Calculated properties

DFT (PBE) gives Ir4LiRbB4 in P4/mmm an E_form of -0.3 eV atom⁻¹.
r2SCAN meta-GGA gives NiScAs in F-43m an E_form of -1.1 eV atom⁻¹.
r²SCAN+rVV10 predicts that Th3N4 in R-3m has an E_form of -1.9 eV atom⁻¹. Experiment gives it a formation enthalpy of -1290 kJ/mol (298 K).
r²SCAN+rVV10 predicts that tetragonal Na3SbS4 in P-421c has an E_form of -0.9 eV atom⁻¹.
r²SCAN+rVV10 predicts that Cu3K3SeS2 in Cmcm has an E_form of -0.8 eV atom⁻¹.
r2SCAN meta-GGA gives Cu2ZrGe2 in I4/mmm an E_form of -0.3 eV atom⁻¹.
r²SCAN+rVV10 gives RbGeI3 in Pna21 an E_form of -0.9 eV atom⁻¹.
r2SCAN meta-GGA gives Re3Ge3As4 in Im-3m an E_form of 0.0 eV atom⁻¹.
DFT (PBE) predicts that CuAl4Sb3Te2 in C2 has an E_form of -0.2 eV atom⁻¹.
HSE06 hybrid DFT predicts that InLuS3 in R-3 has an E_form of -1.4 eV atom⁻¹.
HSE06 hybrid DFT predicts that 15R-ZnS has an E_form of -1.0 eV atom⁻¹. Measurements on ZnS (zinc blende, F-43m) find a formation enthalpy of -49.2 kcal/mol (298 K).
r2SCAN meta-GGA gives Ba2Na3KO4 in Cmme an E_form of -1.8 eV atom⁻¹.
r2SCAN meta-GGA predicts that hexagonal MgB2 has an E_form of -0.2 eV atom⁻¹. Experiment gives MgB2 (P6/mmm) a formation enthalpy of -55.66 kJ/mol (calorimetry).
r²SCAN+rVV10 gives CaYCuI6 in C2 an E_form of -1.3 eV atom⁻¹.
r2SCAN meta-GGA gives Pd9ZrH in Amm2 (non-spin-polarized) an E_form of -0.3 eV atom⁻¹.
r2SCAN meta-GGA predicts that ZrLaN2 in I41/amd has an E_form of -1.6 eV atom⁻¹.